First-principles data

Calculations on the ordered Mg₀.₅Cd₀.₅Te(11-20) surface (P3m1) (6.9 Å film) with CHGNet 0.3.0 (machine-learned potential) yield a surface energy σ of 0.14 J/m².
Calculations on TaWCN (Pmm2) with PBE yield a ΔHf of -0.55 eV/atom.
With r2SCAN, we obtain for ScTaO₄ (Cmc2₁) a cell parameter a of 3.733 Å, a unit-cell parameter b of 15.64 Å, a cell length c of 5.219 Å, a theoretical density of 6.317 g/cm^3, a ⟨dNN⟩ of 1.957 Å and an average distance between Ta and its 6 nearest neighbours of 1.988 Å.
Calculations on ordered Al₀.₃₇₅In₀.₃₇₅Ga₀.₂₅P₀.₇₅As₀.₂₅ (P1) with PET-OMat-S (machine-learned potential) yield a K0 of 67 GPa.
With r2SCAN, we obtain for anatase-type SnO₂ (I4₁/amd) a cell parameter a of 3.999 Å and a cell length c of 10.20 Å.
Calculations on ordered In₀.₅Ga₀.₅S₀.₅Se₀.₅ (R3m) with PET-OMat-S+D3(BJ) (machine-learned potential) yield a lowest zone-center optical phonon frequency (negative if imaginary) of 18.94 cm-1.
Experiment gives GaAs (P63mc) a = 3.989, c = 6.564 Å (powder). Experiment gives GaAs (F-43m) a density of 5.32 g/cm³ (semi-insulating). With PBE, we obtain for wurtzite GaAs a cell parameter a of 4.066 Å, a cell length c of 6.698 Å, a theoretical density of 5.009 g/cm^3, a ⟨dNN⟩ of 2.494 Å and a shortest interatomic contact of 2.494 Å.
Calculations on Ta substituting for Nb in NbW2CN2 (Cm) (16.7% Ta) with optB88-vdW (remark: doubtful) yield an average DOS within approximately ±0.4 eV of the Fermi level of 0.288 states/eV per atom.
With HSE03, we obtain for gallium substituting for germanium (Ga_Ge) (site 1 of 3) in ordered Ge₁.₅Si₁.₅N₄ (Cc) (1 in 6) a theoretical largest gap near EF of 3.832 eV and a theoretical HOMO-LUMO energy gap ΔEHL of 0.000 eV.
Calculations on a sheet of NbWS4 (C2/m) (2 layers) with PBE+D3(BJ) yield a work function of 5.89 eV.
Calculations on the IrNiSi₂(010) surface (Pmn2₁) (10.5 Å film) with PBE yield a surface energy σ of 2.39 J/m².
Calculations on RhCo (P-6m2) with PBE yield a net magnetization of 1.25 μB per atom.
Calculations on the (11-20) surface of SnGe2S3 (P3m1) (7.7 Å film) with LDA yield an electron affinity χ of 4.26 eV.
With PBEsol, we obtain for the ordered NbAs₀.₅P₀.₅(010) surface (Imm2) (3.4 Å film) an electron affinity χ of 4.98 eV.
Calculations on Sn3PtSe7S (Cm) with r2SCAN yield a theoretical electronic band gap of 0.52 eV.
With r2SCAN, we obtain for the Ni₂CuAl(110) surface (Pmm2) (8.3 Å film) a work function of 4.83 eV.
With LDA, we obtain for RhCo2NiAl4 (P4/mmm) a net magnetization of 0.06 μB per atom.
Calculations on ordered TlSe₀.₂₅S₀.₇₅ (Fmm2) with HSE06 (remark: doubtful: it includes the strain energy of another functional's geometry) yield a mixing energy relative to TlSe and TlS in the I4/mcm structure of 3.274 meV/atom.
Calculations on PtPdS4 (P2/m) with rev-vdW-DF2 yield a ΔHf of -0.40 eV/atom.
Calculations on TaNbC (P3m1) with PBEsol yield an average DOS within approximately ±0.2 eV of the Fermi level of 0.300 states/eV per atom and an average vF of 3.440 10⁵ m/s.
Calculations on the rock salt YBi(110) surface (13.2 Å film) with vdW-DF-cx yield a surface energy σ of 1.19 J/m².
Calculations on a neutral iron-on-tin antisite (Fe_Sn) in Ru₂FeSn (Fm-3m) (32-atom cell, from the pure elements) with MACE-MPA-0 (machine-learned potential) yield a formation enthalpy of 1.05 eV.
Calculations on the GeSe₂(110) surface (I-42d) (6.4 Å film) with PBE yield an IP of 5.86 eV.
With MACE-MPA-0 (machine-learned potential), we obtain for SnPbSeTe (P4/nmm) a ΔHf of -0.43 eV/atom.